Compound; Space group; Functional; V/N [Å^3/atom]; measured
monoclinic Mn₅O₈; C2/m; r2SCAN+U; 10.5; volume = 10.42 Å³/atom (diffraction)
cubic Be₃Ni₉Si₄; Pm3̄m; r²SCAN; 10.0; -
Cs6InGaNb8W8O48; P1; r2SCAN+U; 15.8; -
orthorhombic PbK₂I₄; Cmmm; HSEsol; 48.1; -
monoclinic HgBaTe₂; P2₁/c; r2SCAN+rVV10; 37.5; -
triclinic Ti₃ScO₈; P1̄; r2SCAN+U; 12.0; -
triclinic Ga₂Cu₂GeSiS₈; P1; HSE06; 20.6; -
tetragonal Al₂BeAg₄Si₃O₁₂; P4̄2c; HSE06; 16.9; -
Au8In7SnSe16; P-4; HSEsol; 28.2; -
Ta5Si8; P4/mbm; r²SCAN; 15.7; -
triclinic BeBaSiO₂F₄; P1̄; r²SCAN; 14.3; -
HTeO3; Pna21; r2SCAN+D4; 11.5; -